Simulation summary

According to DFT-PBEsol, wurtzite ZnO (+2.4% biaxial strain parallel to (0001)) has a mean atomic volume of 12.0 A^3/atom. In experiments on unstrained ZnO (P63mc), the volume is 11.90 Å³/atom (293 K, diffraction).
At the DFT-PBE level, B1 CsCl shows a mean atomic volume of 44.1 A^3/atom. When it is measured, the volume is 43.24 Å³/atom (diffraction).
According to DFT (LDA), cubic ZnSe has a mean atomic volume of 21.6 A^3/atom. In the lab, ZnSe (F-43m) shows a volume of 22.55 Å³/atom (diffraction).
At the DFT-r2SCAN level, rhombohedral AlBNAs (R3m) (+0.8% biaxial strain parallel to (10$\bar{1}$0)) shows a mean atomic volume of 12.6 A^3/atom.
At the GFN1-xTB (tight binding) level, rhombohedral C (R$\bar{3}$m) (-3% biaxial strain parallel to (0001)) shows a mean atomic volume of 8.2 A^3/atom. In experiments on unstrained C (Fd-3m), the volume is 5.67 Å³/atom (diffraction).
According to DFT-r2SCAN, AlB2N2P (P3m1) (+0.75% biaxial strain in the (0001) plane) has a mean atomic volume of 9.7 A^3/atom.
According to DFT (LDA), zincblende GaP (pressurized to 4 GPa) has a mean atomic volume of 19.3 A^3/atom. In the lab, GaP (F-43m) at ambient pressure shows a volume of 20.24 Å³/atom (diffraction).
According to PET-OMAD-S (machine-learned potential), D022 VAl$_3$ (I4/mmm) has a mean atomic volume of 14.4 A^3/atom.
At the DFT-r2SCAN level, bcc Nb shows a mean atomic volume of 18.0 A^3/atom. Experiment gives it a volume of 17.98 Å³/atom (diffraction).
At the DFT (LDA) level, antifluorite Mg2Sn (Fm-3m) shows a mean atomic volume of 25.0 A^3/atom. Experiment gives Mg2Sn (Fm-3m) a volume of 25.73 Å³/atom (diffraction).
According to PBE+SOC, cubic LiI (uniaxially strained by +1% along [001]) has a mean atomic volume of 27.5 A^3/atom. Experimentally, unstrained LiI (Fm-3m) has a volume of 27.00 Å³/atom (diffraction).
At the DFT (LDA) level, monoclinic Al$_3$BN$_4$ (Cm) shows a mean atomic volume of 9.1 A^3/atom.
At the DFT (LDA) level, antifluorite Na$_2$Te (pressurized to 6 GPa) shows a mean atomic volume of 25.3 A^3/atom. In experiments on Na2Te (Fm-3m) at ambient pressure, the volume is 32.42 Å³/atom (diffraction).
At the DFT-PBEsol level, 3C-SiC (F$\bar{4}$3m) (uniaxially strained by +4.5% along [111]) shows a mean atomic volume of 10.7 A^3/atom. In experiments on unstrained SiC (F-43m), the volume is 10.35 Å³/atom (diffraction).
At the PET-OMAD-S (machine-learned potential) level, Sr3PbTe4 (Pm-3m) shows a mean atomic volume of 35.4 A^3/atom.
According to DFT-PBEsol, GaAl2N3 (P3m1) has a mean atomic volume of 10.8 A^3/atom.
At the WC level, tetragonal TaNbN (P4/nmm) shows a mean atomic volume of 12.9 A^3/atom.
At the PBEsol+D3(BJ) level, zincblende BP (F$\bar{4}$3m) (+2.4% biaxial strain parallel to (001)) shows a mean atomic volume of 11.7 A^3/atom. Experimentally, unstrained BP (F-43m) has a volume of 11.68 Å³/atom (diffraction).
According to PET-OMAD-S (machine-learned potential), tetragonal ordered Cs$_{0.5}$Rb$_{0.5}$I (P4/mmm) has a mean atomic volume of 52.4 A^3/atom.
At the PET-OMAD-S (machine-learned potential) level, hexagonal Hf$_3$MoN$_4$ (P$\bar{6}$m2) shows a mean atomic volume of 10.9 A^3/atom.
According to PET-MAD-S 1.6 (machine-learned potential), tetragonal TaMo$_2$ (I4/mmm) has a mean atomic volume of 16.4 A^3/atom.
According to DFT-PBE, rocksalt CaSe has a mean atomic volume of 26.4 A^3/atom.
According to RPBE, cubic BaF2 (Fm-3m) (-3% biaxial strain in the (111) plane) has a mean atomic volume of 20.6 A^3/atom. When unstrained BaF2 (Fm-3m) is measured, the volume is 19.86 Å³/atom (diffraction).
According to Stillinger-Weber (force field), tetragonal Hg$_2$ZnTe$_3$ (I$\bar{4}$m2) has a mean atomic volume of 31.8 A^3/atom.